Simulation summary

Crystal	Symmetry	System	experiment	Theory	Remark	Result
rock salt HoTe	-	-	volume = 27.67 Å³/atom (diffraction)	r2SCAN	-	volume 28.5 Å³ per atom
La23PtAl72	P-6m2	-	-	r2SCAN	-	density 4.17 g/cm³; energy above competing phases 58 meV/atom; cohesive energy 4.13 eV/atom; states at Fermi level 0.36 per eV per atom
NdCrO3	Pnma	-	-	r2SCAN, with HSE06's ε∞	-	highest vibration at Γ, with the longitudinal shift 718 cm⁻¹
soluble anhydrite (CaSO4)	P6_222	-	-	HSE06	-	calculated band gap 7.62 eV
FeAsS	P2_1/c	-	-	the study of doping limits (r2SCAN, against HSE06's band edges)	-	p-type doping limit above the valence-band top 0.19 eV; n-type doping limit below the conduction-band bottom 0.20 eV
La3ZnN	Pnma	(010) facet	-	r2SCAN	-	surface energy 0.84 J/m²
Ti2Pd2Pt	Cmcm	-	-	r2SCAN+rVV10	-	bulk modulus 194 GPa
TbY2Pd	Pnma	-	-	r2SCAN	4f moments left out	magnetic moment 0.18 μB per atom
ZnGeAsP	Cc	-	-	HSE06	-	calculated least direct gap 1.75 eV
Zr5Sn3O	P6_3/mcm	(11-22) facet	-	PBEsol	-	surface energy 1.53 J/m²
Ca15Cu16MnO32	I4/mmm	-	-	r2SCAN+U	-	largest atomic moment 4.46 μB; magnetisation 0.14 T; lead of parallel spins over the best other order 2 meV per magnetic atom
WRu3	P63/mmc	dilute Li solute	-	r2SCAN	-	heat of solution of Li 1.02 eV; heat of solution of Li at saturation 1.11 eV; change of volume by one atom of Li -1.1 Å³
ZrCuSiAs-type LaMnAsO	-	Cu_i	-	r2SCAN	-	binding energy of one added Cu atom -2.57 eV; volume that one added Cu atom takes up 15.5 Å³; change of the cell's net moment with one Cu atom added 0.00 μB
Y7Mn8SbTe8O48	P-1	-	-	HSE06	-	density 5.53 g/cm³; energy above competing phases 23 meV/atom
chalcopyrite CdSnAs2	-	-	band gap = 0.26 eV (chalcopyrite)	r2SCAN	-	calculated band gap 0.00 eV
Ba3Ge2B6O16	P-1	-	-	r2SCAN	-	magnetic moment 0.00 μB per atom
Pb4TiO6	Cc	-	-	r2SCAN	-	energy of a vacancy of O in a face 3.29 eV
Y2TeSe	R3m	-	-	r2SCAN+rVV10	-	formation energy -1.83 eV per atom
Hg2TeS	I-42d	-	-	r2SCAN+rVV10	-	volume 29.9 Å³ per atom
Cu2SnSe2S	Cc	(010) facet	-	r2SCAN+rVV10	-	surface energy 0.49 J/m²
HfTiRu2	P4/mmm	-	-	r2SCAN	-	highest vibration at Γ, without the longitudinal shift 332 cm⁻¹
Sr2GeSe4	Ama2	-	-	r2SCAN	-	magnetic moment 0.00 μB per atom
selenospinel CuRh2Se4	-	-	-	r2SCAN	-	bulk modulus 101 GPa
MgTiN2	R-3m	-	-	PBEsol	-	volume 9.7 Å³ per atom
Ta4W2Mo3	I4/mmm	(110) facet	-	r2SCAN	-	surface energy 3.01 J/m²
Cu2CdSiTe2S2	C2	-	-	r2SCAN+rVV10	-	calculated band gap 1.01 eV
TaNi3Pt4	I4/mmm	(116) facet	-	r2SCAN	-	work function 4.89 eV
Ca35AuN12Te18	P1	(110) surface	-	r2SCAN+rVV10	-	surface energy 0.71 J/m²
SrPdAl	Pbcm	-	-	r2SCAN	-	bulk modulus 56 GPa
Ga16Ge8SeS7	I-4	-	-	r2SCANh	-	volume 22.1 Å³ per atom
Nb3S5	P1	-	-	r2SCAN	-	volume 18.4 Å³ per atom
Ag2Cd3	C2/m	-	-	r2SCAN	-	shear modulus 19 GPa; Young's modulus 54 GPa